Simulation summary

crystal & space group & system & functional & remark & result & measured \\
\hline
Ti$_{3}$Ta$_{3}$Al$_{2}$C$_{4}$ & P3m1, No. 156 & - & GGA-PBEsol & - & calculated bandgap 0.00 eV & - \\
Sn$_{2}$HgSeTe$_{2}$ & P3m1, No. 156 & - & GGA-PBE & - & mean atomic volume 30.2 Å^3/atom & - \\
VOCl & - & sheet, +1% biaxial strain in its plane & HSE & - & calculated bandgap 2.52 eV & - \\
2H-MoSe$_{2}$ & P6$_{3}$/mmc, No. 194 & at 1 GPa & LDA & - & compression modulus 63 GPa & MoSe2 (2H, P63/mmc): bulk modulus 45.7 GPa (high-pressure X-ray diffraction) \\
SrPbZr$_{2}$O$_{6}$ & I$\bar{4}$2m, No. 121 & -1.5% biaxial strain in the (001) plane & MACE-MPA-0 (machine-learned potential) & without LO-TO splitting & highest phonon wavenumber at q = 0 (without LO–TO splitting) 772 1/cm & - \\
w-AlN & - & - & GGA-PBEsol & - & lowest Γ-point phonon frequency excluding acoustic modes (imaginary reported as negative) 235.7 1/cm; average electronic part of the relative permittivity 4.532; long-wavelength index of refraction (isotropic average) 2.129; birefringence (n$_{e}$ − n$_{o}$) 0.054 & electronic permittivity 4.6, refractive index 2.15 (infrared) \\
Ce$_{2}$TeS & P4/mmm, No. 123 & +1% biaxial strain in the (100) plane, other dimensions held & PET-OMat-S (machine-learned potential) & - & E$_{strain}$ 1.927 meV atom⁻¹; direction-averaged in-plane stress σ$_{ip}$ (positive for tension) 1.065 GPa & - \\
W$_{3}$MoO$_{12}$ & Amm2, No. 38 & -3% uniaxial strain along [100], other dimensions held & PET-MAD-S 1.6 (machine-learned potential) & - & E$_{strain}$ 11.91 meV atom⁻¹; uniaxial normal stress (compression negative) -9.327 GPa & - \\
Zn4Ga2O7 & P63/mmc & +1.5% uniaxial strain along [11-20], other dimensions held & GGA-PBEsol & - & E$_{strain}$ 1.614 meV atom⁻¹; uniaxial normal stress (compression negative) 3.405 GPa & - \\
cubic CaTiO$_{3}$ & - & - & r²SCAN & - & calculated bandgap 2.29 eV & CaTiO3 (Pnma): band gap 3.49 eV \\
Hf1 Nb1 O6 Pb2 & P4/mmm & +1.5% biaxial strain in the (001) plane & r2SCAN+rVV10 & - & near-Fermi-level density of states (DOS, window half-width ≈ 0.2 eV) 0.373 states/eV per atom & - \\
t-HfO$_{2}$ & - & at 3 GPa & HSE06@PBE & - & calculated bandgap 6.42 eV & HfO2 (phase not stated) at ambient pressure: band gap 5.5 eV \\
La$_{2}$RuAlO$_{6}$ & P4/mmm, No. 123 & - & LDA & - & near-Fermi-level density of states (DOS, window half-width ≈ 0.2 eV) 0.352 states/eV per atom & - \\
NbTeF$_{2}$ & P4/mmm, No. 123 & +1.2% biaxial strain in the (001) plane & r²SCAN & - & near-Fermi-level density of states (DOS, window half-width ≈ 0.2 eV) 0.620 states/eV per atom; average Fermi velocity 4.312 10⁵ m/s; E$_{strain}$ 4.044 meV atom⁻¹; direction-averaged in-plane stress σ$_{ip}$ (positive for tension) 2.641 GPa & - \\
Cu3Au-type Pt$_{3}$Sn & - & - & GGA-PBE & - & near-Fermi-level density of states (DOS, window half-width ≈ 0.2 eV) 0.298 states/eV per atom; average Fermi velocity 2.997 10⁵ m/s; Voigt–Reuss–Hill shear modulus 59.99 GPa; E$_{Hill}$ 163.6 GPa; second-order elastic constant C$_{11}$ 266.1 GPa; second-order elastic constant C$_{12}$ 166.4 GPa & - \\
In$_{2}$GaAlO$_{6}$ & P$\bar{6}$m2, No. 187 & +2% biaxial strain in the (11-20) plane & HSE06@PBE & - & calculated minimum direct energy gap 3.551 eV & - \\